First-principles data

Compound & Space group & System & measured & Functional & Remark & Result \\
\hline
NbFeGe & Pnma & - & - & r²SCAN & - & heat of formation -0.2 eV/atom \\
monoclinic SrPbTi$_{6}$O$_{14}$ & #6 & - & - & MACE-MPA-0+D3(BJ) (machine-learned potential) & - & bulk modulus B 133 GPa \\
CsZnBr3 & C2/m & (001) surface, 11.6 Å film & - & GGA-PBEsol & - & γ$_{surf}$ 0.1 J m⁻² \\
cubic Mn$_{2}$RuSn(110) & #216 & 4.3 Å film & - & LDA & - & N(E) within ~0.2 eV of E$_{F}$ 1.423 states/eV per atom; degree of spin polarisation around E$_{F}$ 7.48 %; highest spin moment of any atom 3.290 μ_B \\
orthorhombic Hf$_{6}$CuZn$_{5}$ & #71 & - & - & r²SCAN & - & N(E) within ~0.4 eV of E$_{F}$ 0.623 states/eV per atom \\
monoclinic MgBeCd$_{4}$Zn$_{2}$Te$_{8}$ & #8 & - & - & MACE-MPA-0 (machine-learned potential) & - & heat of formation -0.5 eV/atom \\
monoclinic MnPdTe$_{4}$(010) & #12 & 8.0 Å film & - & HSE06 & - & theoretical E$_{gap}$ 0.0 eV \\
trigonal Hf$_{2}$TaNb$_{3}$C$_{6}$ & #164 & neutral C vacancy (VC) (next to 6 Nb), 48-atom cell & - & HSE06 & - & N(E) within ~0.4 eV of E$_{F}$ 0.248 states/eV per atom \\
trigonal B$_{6}$P$_{2}$AsSb$_{3}$ & #156 & neutral B vacancy (VB) (next to 3 As and 1 Sb), 48-atom cell & - & TASK & doubtful: the moment doesn't fit the electron count, so bands are partly filled on this k-mesh & net spin magnetisation per cell 1.325 μ_B; highest spin moment of any atom 0.155 μ_B \\
PbFAt & - & Ag on the Pb site (AgPb) in a sheet, 1 in 8 & - & HSE06 & doubtful: it includes the strain energy of another functional's geometry & energy of substitution 1.9 eV \\
L12 Ni$_{3}$Ge & - & Sc on the Ni site (ScNi), 1 in 24 & - & r2SCAN+rVV10 & - & N(E) within ~0.4 eV of E$_{F}$ 0.572 states/eV per atom \\
tetragonal BaAgSb & #109 & - & BaAgSb (P63/mmc): volume 30.99 Å³/atom (diffraction) & r²SCAN & - & volume 32 Å^3/atom \\
rhombohedral MgFeBi$_{2}$O$_{6}$ & #146 & Sn on the Bi site (SnBi) (site 2 of 2), 1 in 8 & - & HSE06 & doubtful: the run may have ended in a false, metastable or unconverged electronic or spin state & energy of substitution -3.5 eV \\
LaAuAl & Imm2 & (100) surface, 4.6 Å film & - & HSE06 & - & theoretical E$_{gap}$ 0.0 eV \\
monoclinic WNi$_{4}$ & #12 & - & - & GGA-PBEsol & - & N(E) within ~0.4 eV of E$_{F}$ 1.009 states/eV per atom \\
monoclinic WV$_{3}$Se$_{8}$ & #8 & atomically thin sheet, 2 layers & - & rVV10 & - & net spin moment 0.2 Bohr magnetons per atom \\